Calculated properties

Pb3CdS2Se2 (space group R-3m); TASK; harmonic mean of the directional hole effective masses: 0.328 m0
ordered Rb$_{1.5}$K$_{0.5}$S (space group #115); PBEsol+D3; volume: 35.7 A^3/atom
Ba2LaRuO6 (space group P-1), +1% biaxial strain in the (100) plane; PBEsol (remark: not the ground state); magnetic moment per atom: 0.30 Bohr magnetons per atom
YCuMnGe2 (space group I-4m2), +1.5% uniaxial strain along [110]; PBEsol+DMFT; largest screened d-shell local moment in the paramagnetic phase: 3.126 μB; maximum instantaneous local moment of a d shell: 3.353 μB
Mo$_{4}$HfSc (space group #216), at a pressure of 10 GPa; PET-OMat-S (machine-learned potential); volume: 17.2 A^3/atom
wolframite-type TaGaO$_{4}$, uniaxial strain ∥ [100]: -0.5%; r2SCAN; longest Ga–neighbour distance in the first coordination sphere: 2.040 Å; mean ε$_{trans}$: 0.180 %
SrCsCO$_{3}$F (space group #187); GAM; m$_{e}$*: 0.53 m0
Al$_{3}$B$_{2}$As$_{5}$ (space group #160), ε$_{biax}$ = +2.4% in the (10$\bar{1}$0) plane; PBEsol; ΔE vs. the undeformed cell: 12.78 meV atom⁻¹; ⟨σ$_{∥}$⟩ (tension positive): 4.338 GPa
Sr2AuP (space group Fm-3m); PBEsol; volume: 25.5 A^3/atom
Al$_{2}$AuTi$_{3}$ (space group #123); PBEsol+DMFT; largest screened d-shell local moment in the paramagnetic phase: 0.317 μB; maximum instantaneous local moment of a d shell: 1.686 μB; quasiparticle mass renormalization: 1.316
InCoIrTi (space group #216), lattice fixed to that of ScIrCoIn; PBEsol (remark: without LO-TO splitting); top zone-centre optical mode: 196 1/cm
HgCd$_{2}$S$_{2}$Te (space group #44), ε$_{biax}$ = +1.5% in the (010) plane; Stillinger-Weber (force field); ΔE vs. the undeformed cell: 3.683 meV atom⁻¹; ⟨σ$_{∥}$⟩ (tension positive): 1.406 GPa
MoNi6Zn (space group P4/mmm); HSE06; Hill-averaged shear modulus G$_{H}$: 104.0 GPa; Hill Young's modulus E$_{H}$: 268.1 GPa; C$_{11}$: 310.0 GPa; C$_{12}$: 169.9 GPa; C$_{13}$: 162.0 GPa; C$_{33}$: 294.8 GPa
Sc$_{2}$SrBaTe$_{6}$ (space group #8); MVS (remark: doubtful); m$_{e}$*: 0.85 m0
MnTa$_{2}$ (space group #140); MS0; volume: 15.6 A^3/atom
TiZr$_{2}$HfO$_{8}$ (space group #111), ε$_{biax}$ = +1% in the (100) plane; PBEsol (remark: without LO-TO splitting); top zone-centre optical mode: 720 1/cm
TaLuC$_{2}$ (space group #166); r²SCAN+SOC; electronic DOS in a window of about ±0.2 eV centered on the Fermi energy: 0.136 states/eV per atom
Y3AuAl3Ge2 (space group P-62m); r2SCAN; ab-plane electron-phonon resistivity at 300 K: 66.85 micro-ohm cm; phonon resistivity ρ$_{ph}$ parallel to c at T = 300 K: 127.6 micro-ohm cm; λ$_{e}$-ph: 0.786; electron mean free path at 300 K: 3.135 nm
AlAsO4 (space group F-43m); PBEsol; Hill-averaged shear modulus G$_{H}$: 31.26 GPa; Hill Young's modulus E$_{H}$: 85.45 GPa; C$_{11}$: 128.4 GPa; C$_{12}$: 95.85 GPa; C$_{44}$: 48.27 GPa
Ga$_{2}$Se$_{2}$Te (space group #109), ε$_{biax}$ = -1.5% in the (110) plane; HSE06 (remark: without LO-TO splitting); top zone-centre optical mode: 290 1/cm
NbLi$_{3}$O$_{4}$ (space group #139), ε$_{biax}$ = +1.5% in the (110) plane; LDA; volume: 8.7 A^3/atom [experiment: unstrained NbLi3O4 (C2/m): volume 9.39 Å³/atom (20 K, diffraction)]
GaInSbAs (space group #6); r2SCAN; D$_{calc}$: 5.507 g cm⁻³; mean NN distance: 2.580 Å; lattice parameter along the a axis: 7.517 Å; b-axis lattice constant: 4.321 Å; c-axis lattice parameter: 7.523 Å; β angle of the conventional unit cell: 109.8 °
Cu2ZnGeTe3S (space group Cm); sX-LDA; computed electronic band gap: 0.33 eV
ZnGaInO$_{4}$ (space group #160), at a pressure of 2.5 GPa; r2SCAN; lowest Γ-point phonon frequency excluding acoustic modes (imaginary reported as negative): 89.54 1/cm; average lattice thermal conductivity at 300 K: 24.11 W/(m·K); phonon thermal conductivity perpendicular to the c-axis at 300 K: 27.27 W/(m·K); lattice thermal conductivity parallel to c (300 K): 17.79 W/(m·K); orientation-averaged phonon thermal conductivity at 300 K for isotopically pure material: 24.68 W/(m·K)